{"compound": "orthorhombic CuGeAsS", "space_group": "Pca2_1, #29", "method": "r2SCAN+rVV10", "total magnetic moment per atom [μB per atom]": 0.00}
{"compound": "trigonal YHf2N3", "space_group": "P-3m1, #164", "method": "r²SCAN", "ρ_calc [g/cc]": 10.87, "decomposition energy ΔEd (compound minus competing phases) [meV atom⁻¹]": 16, "cohesive energy [eV/atom]": 7.14, "total density of states (TDOS) at EF [per eV per atom]": 0.25}
{"compound": "monoclinic HgTeI", "space_group": "C2/m, #12", "method": "HSE06", "calculated E_gap [eV]": 1.31}
{"compound": "orthorhombic ordered InAs0.25P0.75", "space_group": "Amm2, #38", "method": "HSE06", "cell volume per atom [A^3/atom]": 26.4}
{"compound": "monoclinic Mg2CoTa2O8", "space_group": "C2/c, #15", "method": "r2SCAN+U", "calculated smallest direct band-gap energy Eg,dir [eV]": 3.54, "calculated SOC-corrected band gap [eV]": 3.42}
{"compound": "orthorhombic SmV2O6(IO3)", "space_group": "Pbcm, #57", "method": "HSE06", "remark": "4f levels left out", "calculated E_gap [eV]": 3.85}
{"compound": "tetragonal Li2MgIn8", "space_group": "P4/mmm, #123", "method": "r²SCAN", "cell volume per atom [A^3/atom]": 24.0}
{"compound": "PdAs2O6", "space_group": "P-31m", "method": "r²SCAN", "maximum local moment m_max [μ_B]": 1.36, "magnetisation μ0M [T]": 0.00, "energy by which FM order is favored over the best competing order [meV per magnetic atom]": -49, "experimental value": "ordered moment 1.92 μB (for Pd, 5 K, neutron powder diffraction)"}
{"compound": "orthorhombic Ca2CdP2", "space_group": "Cmc2_1, #36", "method": "r²SCAN", "cell volume per atom [A^3/atom]": 23.8, "experimental value": "volume 23.95 Å³/atom (296 K, diffraction)"}
{"compound": "tetragonal LiCuAl2S4", "space_group": "I-4, #82", "method": "r²SCAN", "calculated E_gap [eV]": 2.73}
{"compound": "tetragonal ZnInAlS4", "space_group": "I-4, #82", "method": "r²SCAN", "bulk modulus [GPa]": 45}
{"compound": "CdSe", "space_group": "P63mc", "method": "an optimally tuned hybrid (PBE-based, with a spin-orbit correction)", "calculated difference between the minimum direct gap and the fundamental gap with the optimally tuned hybrid functional [eV]": 0.00}
{"compound": "tetragonal Na4Cd3In", "space_group": "P-4m2, #115", "method": "r²SCAN", "cell volume per atom [A^3/atom]": 23.9}
{"compound": "rhombohedral PtAg4", "space_group": "R-3m, #166", "method": "Meep, on r2SCAN", "extinction ratio of the wire grid at 193 nm [dB]": 11.3, "transmission of the wire grid at 193 nm [%]": 23}
{"compound": "orthorhombic Sr5W3O14", "space_group": "Aea2, #41", "method": "r²SCAN", "total magnetic moment per atom [μB per atom]": 0.00}
{"compound": "trigonal HgBiAs", "space_group": "P3m1, #156", "method": "r2SCAN+rVV10", "plasma frequency anisotropy ωp,mid/ωp,max along the principal axes": 0.85, "solar absorptance αs (flat surface) [%]": 34, "daylight transmittance at a film thickness of 10 nm [%]": 10, "plasmonic quality factor −ε1/ε2 at 633 nm": 0.21, "optical reflectivity at a wavelength of 633 nm [%]": 72, "absolute reflectance anisotropy between polarizations at 633 nm [points]": 5}
{"compound": "BiGaSe3", "space_group": "P21/m", "system": "(101) surface", "method": "r2SCAN+rVV10", "IP [eV]": 5.71}
{"compound": "rhombohedral ordered ZnSe0.75S0.25", "space_group": "R3m, #160", "method": "derived from AMSET without the carriers' screening of phonons (r2SCAN's bands fitted to HSE06's, with spin-orbit coupling), and from the phonons' Boltzmann equation (r2SCAN+rVV10)", "maximum n-type thermoelectric figure of merit at 300 K using the computed κL": 0.005}
{"compound": "monoclinic CrMnSi2", "space_group": "P2_1, #4", "method": "r2SCAN+DMFT at 600 K with a fixed double counting", "relative change in resistivity for a tenfold reduction in the assumed scattering rate [%]": 31, "paramagnetic DMFT electronic thermal conductivity at 600 K [W/(m·K)]": 10.2}
{"compound": "Lu2ZrO5", "space_group": "P-1", "method": "r²SCAN", "formation enthalpy [eV/atom]": -3.79}
{"compound": "rhombohedral Ni6Rh7", "space_group": "R-3m, #166", "method": "r²SCAN", "formation enthalpy [eV/atom]": 0.39}
{"compound": "tetragonal Cu9In11Se20", "space_group": "I-4, #82", "method": "r2SCAN+rVV10", "total magnetic moment per atom [μB per atom]": 0.00}
{"compound": "tetragonal Pr2Zn7Al", "space_group": "P-4m2, #115", "method": "PBEsol", "remark": "4f moments left out", "total magnetic moment per atom [μB per atom]": 0.00}
{"compound": "rhombohedral TlSbF6 (10-14) surface", "space_group": "R-3m, #166", "method": "r2SCAN+rVV10", "surface energy γ [J/m2]": 0.23}